AlGaPAs (space group Pmm2) by vdW-DF2 (remark: without LO-TO splitting) => highest Γ-point phonon frequency 385 1/cm
Sc2ZrN2S2 (space group P-6m2), using the In2ZrN2S2 cell parameters by MACE-MPA-0 (machine-learned potential) (remark: without LO-TO splitting) => highest Γ-point phonon frequency 467 1/cm
PbCuO2 (space group P4/mmm) by AM05 (remark: without LO-TO splitting) => highest Γ-point phonon frequency 491 1/cm
LiCoSc2 (space group Fm-3m), using the LiRhSc2 cell parameters by DFT (PBEsol) (remark: doubtful: differences from other cells or methods may come from unequal k-meshes, smearings or other settings; without LO-TO splitting) => highest Γ-point phonon frequency 396 1/cm
rock-salt SrS (space group Fm-3m) by DFT (PBEsol) (remark: without LO-TO splitting) => highest Γ-point phonon frequency 185 1/cm; vs experimental value: zone-centre TO phonon = 185 cm⁻¹
Zr3Si5C8 (space group P3m1), +1% uniaxial strain along [0001] by DFT (PBE) (remark: without LO-TO splitting) => highest Γ-point phonon frequency 843 1/cm
Co5NiGe3Si3 (space group Imm2) by SevenNet-l3i5 (machine-learned potential) (remark: doubtful: it relaxed to a cell whose proportions differ from the given one's by over 8%; without LO-TO splitting) => highest Γ-point phonon frequency 318 1/cm
Cd2SSe (space group R3m) by DFT-LDA (remark: without LO-TO splitting) => highest Γ-point phonon frequency 282 1/cm
W2GeSi3 (space group C2/m) by SevenNet-0 (machine-learned potential) (remark: without LO-TO splitting) => highest Γ-point phonon frequency 336 1/cm
Na2NiO2 (space group Immm), +3% uniaxial strain along [100], other dimensions held by PET-MAD-S 1.6 (machine-learned potential) (remark: without LO-TO splitting) => highest Γ-point phonon frequency 608 1/cm
CaAuAs (space group P63/mmc) by r2SCAN meta-GGA (remark: without LO-TO splitting) => highest Γ-point phonon frequency 221 1/cm
MgHgSe2 (space group P3m1) by DFT (PBEsol) (remark: without LO-TO splitting) => highest Γ-point phonon frequency 270 1/cm
C2Si (space group P3m1), under biaxial strain of -3.6% in the (0001) plane by DFT (PBE) (remark: without LO-TO splitting) => highest Γ-point phonon frequency 1127 1/cm
In4PSb3 (space group P-4m2), on the lattice of In4AsSb3 by DFT (PBEsol) (remark: without LO-TO splitting) => highest Γ-point phonon frequency 262 1/cm
CdAs2 (space group Pna21) by r2SCAN meta-GGA (remark: without LO-TO splitting) => highest Γ-point phonon frequency 263 1/cm
TaAsI (space group P-6m2) by DFT-LDA (remark: without LO-TO splitting) => highest Γ-point phonon frequency 215 1/cm
Ge2SSe, 2D slab by DFT-LDA (remark: without LO-TO splitting) => highest Γ-point phonon frequency 312 1/cm
Al6Se7 (space group P21/m) by PET-OMAD-S (machine-learned potential) (remark: without LO-TO splitting) => highest Γ-point phonon frequency 423 1/cm
Ca2Zn3Se2Te3 (space group R3m) by DFT (PBE) (remark: without LO-TO splitting) => highest Γ-point phonon frequency 253 1/cm
ScInAl2N4 (space group I-4), under biaxial strain of +2% in the (001) plane by DFT (PBE) (remark: without LO-TO splitting) => highest Γ-point phonon frequency 645 1/cm
SiGe (space group Pmma), under biaxial strain of +2.4% in the (100) plane by MACE-MPA-0 (machine-learned potential) (remark: without LO-TO splitting) => highest Γ-point phonon frequency 396 1/cm; vs experimental value: Si0.5Ge0.5 (diamond-type random alloy, Fd-3m): highest zone-centre phonon = 490 cm⁻¹ (film, 300 K, Raman scattering)
Hg7ZnSe3Te5 (space group R3m) by Stillinger-Weber (force field) (remark: without LO-TO splitting) => highest Γ-point phonon frequency 266 1/cm
SnSi7 (space group P-43m), +1% biaxial strain in the (001) plane, other dimensions held by AM05 (remark: without LO-TO splitting) => highest Γ-point phonon frequency 468 1/cm
Hg3ZnSSe3 (space group R3m) by Stillinger-Weber (force field) (remark: without LO-TO splitting) => highest Γ-point phonon frequency 389 1/cm
beta′-AgZn by r2SCAN meta-GGA (remark: without LO-TO splitting) => highest Γ-point phonon frequency 157 1/cm
TlGaS2 (space group I4/mcm) by DFT-LDA (remark: without LO-TO splitting) => highest Γ-point phonon frequency 390 1/cm
TiMoCoAl (space group Pmmm), under biaxial strain of -3% in the (010) plane by EAM (force field) (remark: doubtful: it relaxed to a cell whose proportions differ from the given one's by over 8%; without LO-TO splitting) => highest Γ-point phonon frequency 352 1/cm
IrAl (space group Pm-3m), using the FeAl cell parameters by vdW-DF-cx (remark: without LO-TO splitting) => highest Γ-point phonon frequency 396 1/cm
Al3P2As (space group P3m1) by PET-OMAD-S (machine-learned potential) (remark: without LO-TO splitting) => highest Γ-point phonon frequency 429 1/cm
Cd3Hg3P4 (space group P-42m) by PET-OMat-S (machine-learned potential) (remark: without LO-TO splitting) => highest Γ-point phonon frequency 235 1/cm
MnCo (space group P-6m2) by DFT (PBEsol) (remark: without LO-TO splitting) => highest Γ-point phonon frequency 323 1/cm
AlGaAs2 (space group P-4m2), using the AlGaP2 cell parameters by DFT (PBE) (remark: without LO-TO splitting) => highest Γ-point phonon frequency 408 1/cm